DFT results

TiSiN2O (Cc), +2.4% biaxial strain in the (001) plane by HSE06+D3(BJ) => calculated smallest direct gap 3.657 eV
w-indium nitride, biaxially strained by +1.5% in the (0001) plane by PBE+D3 => energy relative to the unstrained cell 5.182 meV/atom, mean in-plane stress, positive in tension 3.395 GPa
ordered In0.5Al0.5P0.75As0.25 (R3m), using the In2Ga2P3As cell parameters by optB88-vdW => calculated band gap 0.8 eV
Cd2EuSb2 (P-3m1), under 6 GPa by PBEsol+U (remark: doubtful) => density of states within about 0.2 eV of the Fermi level 0.046 states/eV per atom, spin polarisation near the Fermi level 57.93 %
L12 Pd3Pt (Pm-3m) by MACE-MPA-0 (machine-learned potential) => shear modulus (Hill average) 55.96 GPa, Young's modulus (Hill average) 151.7 GPa, elastic constant C11 214.6 GPa, elastic constant C12 155.0 GPa, elastic constant C44 85.17 GPa, Poisson's ratio (Hill average) 0.355
InGa2As3 (P3m1), -0.8% biaxial strain in the (10-10) plane by GGA-PBEsol => volume 24 Å³ per atom
SnPbSb2 (P-6m2) by WC => density of states within about 0.2 eV of the Fermi level 0.236 states/eV per atom, mean Fermi velocity 6.942 10⁵ m/s
PbCsBr2Cl (P4/mmm), (110) in-plane biaxial strain of +2%, no out-of-plane cell relaxation by LDA => calculated smallest direct gap 1.371 eV [experiment: unstrained PbCsBr2Cl (alloy, Pnma): band gap = 2.59 eV]